Computed values

Q: What does PBE give for Al2NP (space group R3m)?
A: The elastic modulus C44 is 53.06 GPa.

Task: estimate the PBE result for the (10-10) surface of wurtzite GaN (space group P63mc) (8.3 Å film).
Answer: ionization potential 5.66 eV
As measured, GaN (P63mc) has an ionisation energy of 7.5 eV (p-type; sum of electron affinity and band gap).

Q: What does SevenNet-0 (machine-learned potential) give for the (010) CdZn3O4 surface (space group #8) (d_slab = 6.6 Å)?
A: The γ_surf is 0.71 J/m^2.

Q: What does r2SCAN give for a neutral Al vacancy (next to 8 Al, 3 Mo and 1 Ti) in TiMoAl6 (space group C2/m) (24-atom cell)?
A: The DOS within ~0.4 eV of E_F is 0.380 states/eV per atom.

Task: estimate the SevenNet-0 (machine-learned potential) result for KLaTi2O6 (space group #121).
Answer: atomic volume 12.2 Å3/atom

Q: What does PBEsol give for AlBPN (space group #26)?
A: The harmonic mean of the directional hole effective masses is 0.362 m0 and the energy relative to the composition-weighted average of AlBN2 and AlBP2 in their Pmc21 forms is 111.4 meV per atom.

Q: What does SevenNet-0 (machine-learned potential) give for MnFe3Co2Ni10 (space group #25) (closely spaced impurity pair) (remark: doubtful: the cells may differ in a second way, such as a distortion that only some of them made, so their differences needn't come from the stated change)?
A: The pair interaction energy E_int (negative values indicate attraction) is -0.228 eV.

Q: What does LDA give for a sheet of Sc2Ge2S5 (space group P-3m1) (2 layers)?
A: The ionization potential is 6.09 eV.

Task: estimate the r2SCAN result for a neutral Si vacancy in Ge2SiN4 (space group I-42d) (28-atom cell).
Answer: calculated widest DOS gap near the Fermi level E_F 1.378 eV and calculated energy gap between occupied and unoccupied states 0.776 eV

Task: estimate the PBE result for the (010) surface of HfSnO4 (space group Cmmm) (10.3 Å film).
Answer: mean nearest-neighbor separation 2.040 Å, geometric slab thickness excluding atomic radii 9.600 Å and shortest interatomic distance 1.998 Å

Task: estimate the r2SCAN result for L10 CuNi (space group #123).
Answer: atomic volume 10.9 Å3/atom

Task: estimate the PBEsol result for a (11-20) thin film of K2PtC2 (about 10 Å thick, orientation given in the ordered crystal's axes, with sodium in place of the outermost potassium).
Answer: mean nearest-neighbor separation 1.973 Å, thickness between the outermost atoms 6.873 Å and d_NN between a substituted site and the rest of the film 2.512 Å

Q: What does HSEsol give for CeHf3O8 (space group #221)?
A: The calculated bandgap is 3.91 eV.

Q: What does r2SCAN give for the (101) surface of rutile MgF2 (space group P42/mnm) (10.3 Å film)?
A: The calculated direct band gap is 7.054 eV.
Measurements on bulk MgF2 (P42/mnm) find a band gap of 12.4 eV (reflectance).

Q: What does PBEsol give for the (001) InSe surface (space group #58) (d_slab = 12.4 Å)?
A: The γ_surf is 0.42 J/m^2.

Task: estimate the LDA result for InAlN2 (space group #31).
Answer: calculated bandgap 1.21 eV
Measurements on Al0.5In0.5N (alloy, wurtzite, P63mc) find an optical gap of 2.56 eV (film, sputtered on sapphire, degenerate n-type 10^20-10^21 cm-3, Burstein-Moss shifted).

Task: estimate the LDA result for the (11-20) Mg2NiZnSn2 surface (space group #160) (d_slab = 4.4 Å) (remark: doubtful: it includes the strain energy of another functional's geometry).
Answer: γ_surf 1.10 J/m^2

Q: What does rev-vdW-DF2 give for InGaSe2 (space group #164)?
A: The atomic volume is 27.4 Å3/atom.

Task: estimate the PBEsol result for a (111) thin film of Cu (around 8 angstroms thick, outermost copper swapped out for palladium) (remark: doubtful).
Answer: work function Φ 5.20 eV

Q: What does PBE give for L10 NiFe (space group #123)?
A: The net magnetization is 1.62 μ_B/atom.
In experiments on Fe0.5Ni0.5 (alloy, Fm-3m), the saturation moment per atom is 1.69 μB (experimental value quoted from Swartzendruber et al.).

Q: What does HSE03 give for a sheet of Al2SeS (space group R3m) (1 layer)?
A: The ionization potential is 6.48 eV.

Task: estimate the MACE-MPA-0 (machine-learned potential) result for Al4PAs3 (space group #8).
Answer: formation energy from the elements -0.52 eV per atom

Q: What does HSE06@PBE give for 4H-SiC?
A: The calculated bandgap is 3.18 eV.
When it is measured, the band gap is 3.3 eV (4H).

Q: What does PBE+D3(BJ) give for the point defect Te_S^× in HfSTe (space group #156) (supercell of 27 atoms)?
A: The average outward relaxation of the first-neighbor shell around the defect is 0.068 Å and the largest displacement of a host atom is 0.073 Å.